First-principles data

crystal; space group; theory; volume [Å³/atom]; expt.
selenium (Se); P3121; PBE+D4; 24.3; volume = 27.10 Å³/atom (diffraction)
cubic antiperovskite Ca3GeO; Pm-3m; PBE; 21.3; volume = 21.14 Å³/atom (diffraction)
cubic silver oxide; -; PBEsol; 17.4; volume = 17.98 Å³/atom (diffraction)
InGaS3; Cc; PBEsol; 23.8; -
LiNbO3-type lithium tantalate; -; r2SCAN; 10.5; volume = 10.57 Å³/atom (293 K, diffraction)
L12 Pd3Au; Pm-3m; r2SCAN; 15.5; -
rock-salt hafnium carbide; -; MACE-MPA-0 (machine-learned potential); 12.6; -
ordered WS0.5Se1.5; P2/m; PBE+D3(BJ); 19.2; -
In3Al3SbP5; Cm; PET-OMat-S+D3(BJ) (machine-learned potential); 24.1; -
ZrTaSnS6; Cm; PBE+D3(BJ); 21.2; -
α-quartz germanium dioxide; -; r2SCAN; 13.6; volume = 13.53 Å³/atom (diffraction)
ordered Ge0.5Si0.5O2; C2; rSCAN; 15.5; -
tetragonal yttrium oxyfluoride; P4/nmm; PBEsol; 13.1; YOF (R-3m): volume = 13.10 Å³/atom (diffraction)
Ta2NbMoCo12; Imm2; PBE; 11.8; -
ordered Hf0.5Zr0.5Sn0.5Ge0.5O4; Pm; SevenNet-l3i5 (machine-learned potential); 12.1; -
Ni2AsBi; P-6m2; PBE; 17.5; -
AlInGaAs3; Cc; GFN1-xTB (tight binding); 23.5; -
TiNbNi2Al4; Pmm2; SevenNet-l3i5 (machine-learned potential); 14.4; -
tin disulfide (SnS2); Fd-3m; r2SCAN; 23.7; -
Ir4PdPtNi2Si8; Cm; SevenNet-l3i5 (machine-learned potential); 14.2; -
gold(III) oxide (Au2O3); Fdd2; PBE; 13.9; volume = 12.95 Å³/atom (diffraction)
ZrTiNbN3; Imm2; PBEsol; 10.6; -
hafnium germanate (HfGeO4); Cmmm; r2SCAN; 11.0; HfGeO4 (I41/a): volume = 10.34 Å³/atom (diffraction)
cubic strontium titanate; Pm-3m; r2SCAN; 12.0; volume = 11.91 Å³/atom (diffraction)
scheelite lutetium orthovanadate; -; r2SCAN; 11.4; LuVO4 (I41/amd): volume = 12.80 Å³/atom (298 K, diffraction)
alpha-copper indium diselenide; -; PET-OMAD-S (machine-learned potential); 24.1; volume = 24.24 Å³/atom (diffraction)
Zr2AuSe4; Fd-3m; PBEsol; 24.1; -
TiO2; Pnma; PBE; 17.1; TiO2 (P42/mnm): volume = 10.38 Å³/atom (diffraction)
HfSnO4; C2/m; PBEsol; 13.8; -
BaZrO3; I4/mcm; r2SCAN+D3(BJ)-ATM; 14.8; BaZrO3 (Pm-3m): volume = 14.73 Å³/atom (diffraction)
Ba3SrO4; Pm-3m; rigid-ion Morse (force field); 20.0; -
RuSi2; Fm-3m; r2SCAN; 14.9; -